Calculated properties

## Ni2Sc (Fd-3m)
GGA-PBE results
net magnetic moment μ: 0.00 μB per atom

## rutile O2Ru
BLYP results
net magnetic moment μ: 0.00 μB per atom

## M-type hexaferrite BaFe12O19
LAK results
net magnetic moment μ: 0.62 μB per atom
measured: saturation moment per atom = 0.625 μB (M-type hexaferrite, low temperature)

## Mo (Im-3m)
HSE results
net magnetic moment μ: 0.00 μB per atom

## Heusler InNi2Ti
revTPSS results
net magnetic moment μ: 0.00 μB per atom

## α-IrV (Cmmm)
GGA-PBEsol results
net magnetic moment μ: 0.00 μB per atom

## rock-salt EuTe (Fm-3m)
rev-vdW-DF2 results
net magnetic moment μ: 3.50 μB per atom

## CeB4 (P4/mbm)
HSEsol results
net magnetic moment μ: 0.19 μB per atom

## B2 RuAl (Pm-3m)
r²SCAN results
net magnetic moment μ: 0.00 μB per atom

## rutile-type IrO2
revTPSS results
net magnetic moment μ: 0.00 μB per atom

## calcite-type BFeO3 (R-3c)
RPBE results
remark: in its own antiferromagnetic order
net magnetic moment μ: 0.00 μB per atom

## hedenbergite (CaFeO6Si2)
revPBE+D3 results
remark: in its own antiferromagnetic order
net magnetic moment μ: 0.00 μB per atom

## EuKS4Si (P21)
vdW-DF2 results
net magnetic moment μ: 0.86 μB per atom

## As2EuIn2 (P63/mmc)
HSE results
net magnetic moment μ: 1.40 μB per atom
measured: saturation moment per atom = 1.38 μB (single crystal, in a saturating field, 2 K, magnetization isotherm)

## C15 Co2Nb (Fd-3m)
r2SCANh results
net magnetic moment μ: 1.15 μB per atom

## spinel Cr2S4Zn (Fd-3m)
revPBE results
remark: in its own antiferromagnetic order
net magnetic moment μ: 0.00 μB per atom
measured: saturation moment per atom = 0.8571 μB (single crystal, in a saturating field, 1.5 K, pulsed-field magnetisation)